Simulation summary

| Compound | Symmetry | System | experiment | Functional | Remark | Highest phonon wavenumber at q = 0 (without LO–TO splitting) [cm-1] |
|---|---|---|---|---|---|---|
| Zr2InN | P63/mmc | -1.5% biaxial strain in the (0001) plane | - | HSE | without LO-TO splitting | 546 |
| HfSeTe | P3m1, trigonal | +2.4% strain applied along the [11-20] axis | - | rVV10 | without LO-TO splitting | 196 |
| In6PSb5 | Pmm2 | - | - | PET-OMat-S (machine-learned potential) | without LO-TO splitting | 278 |
| In6P3AsSb2 | P3m1, trigonal | - | - | r²SCAN | without LO-TO splitting | 318 |
| FePdAl2 | P4/mmm, tetragonal | - | - | GGA-PBEsol | without LO-TO splitting | 427 |
| ZnGeP2 | I-42d | on the lattice of ZnGeAs2 | unstrained ZnGeP2 (I-42d): highest zone-centre phonon 399 cm⁻¹ (optical phonon spectroscopy) | HSE | without LO-TO splitting | 343 |
| RbNaS | P4/nmm, tetragonal | +0.5% strain applied along the [001] axis | - | GGA-PBEsol | without LO-TO splitting | 221 |
| Ti2Cu4Ni2B | I4/mmm, tetragonal | - | - | GGA-PBEsol | without LO-TO splitting | 617 |
| bcc SF6 | Im-3m | at 2 GPa | - | PBEsol+D3(BJ) | without LO-TO splitting | 873 |
| ZrCoZnIn | F-43m | - | - | SevenNet-l3i5 (machine-learned potential) | without LO-TO splitting | 170 |
| TiNI | P4/nmm, tetragonal | - | - | r2SCAN+D3(BJ) | without LO-TO splitting | 666 |
| CuYGe | P6_3mc, hexagonal | with the lattice vectors of CuYSn | - | HSE | without LO-TO splitting | 190 |
| Sb2S2Se | R-3m, rhombohedral | pressurized to 1.5 GPa | - | rVV10 | without LO-TO splitting | 266 |
| GaAl3P3Sb | Cm, monoclinic | pressurized to 4 GPa | - | GFN1-xTB (tight binding) | without LO-TO splitting | 445 |
| TiAu2 | I4/mmm, tetragonal | +2.4% [100] uniaxial strain, lateral dimensions fixed | - | r²SCAN | without LO-TO splitting | 211 |
| B4N2PAs | P3m1 | +1.5% shear strain between [11-20] and [0001] | - | GFN1-xTB (tight binding) | without LO-TO splitting | 965 |